DFT results

Mg8Cd23SiSe32 [P-42m]; HSEsol; volume 27 Å³/atom
epsilon-Ag2V4O11; DFT (r2SCAN); volume 12 Å³/atom; vs measured: volume = 12.13 Å³/atom (diffraction)
BaMg6Zn4 [P-6m2]; DFT (r2SCAN); volume 22 Å³/atom
CuZn3InS5 [P1]; r²SCAN+rVV10; volume 20 Å³/atom